First-principles data

Crystal & Space group & System & Method & Volume [Å³/atom] & measured \\
\hline
BaMg$_{15}$C$_{8}$ & F$\bar{4}$3m & - & r²SCANh & 14.4 & - \\
Li$_{16}$Tl$_{15}$Zn$_{16}$CrS$_{32}$ & P1 & - & r2SCAN & 20.9 & - \\
Ni$_{3}$Ga$_{7}$ & Im$\bar{3}$m & - & r2SCAN & 14.6 & - \\
Sc$_{2}$BiTe & P6$_{3}$/mmc & no spin & r²SCAN+rVV10 & 26.1 & - \\
Y$_{5}$CuSe$_{4}$ & C2/m & - & r2SCAN & 24.0 & - \\
YCoIn$_{5}$ & P4/mmm & - & r2SCAN & 22.0 & - \\
Pr$_{3}$UN$_{4}$ & P2/c & - & r²SCAN+rVV10 & 16.5 & - \\
NASICON NaZr$_{2}$(PO$_{4}$)$_{3}$ & - & no spin & HSE06 & 14.3 & NaZr2(PO4)3 (R-3c): volume = 14.15 Å³/atom (diffraction) \\
BaSrSiS4 & P21/m & - & r2SCAN & 26.1 & - \\
ScRuAl & Cmcm & - & r2SCAN & 16.6 & - \\
NiSi$_{3}$P$_{4}$ & I$\bar{4}$2m & - & r²SCAN+rVV10 & 17.2 & volume = 17.22 Å³/atom (diffraction) \\
tetragonal PdCs2I6 & I4/mmm, no. 139 & - & HSEsol & 40.4 & - \\
Cs$_{4}$MnF$_{6}$ & R$\bar{3}$c & - & r²SCAN+U & 22.8 & - \\
Er$_{6}$Ni$_{12}$Al$_{18}$N & Amm2 & no spin & r2SCAN & 15.1 & - \\
Ca2As & R-3m & - & optB86b-vdW & 35.0 & - \\
CaCd$_{11}$Zn$_{4}$Se$_{16}$ & I$\bar{4}$2m & - & r²SCAN+rVV10 & 27.1 & - \\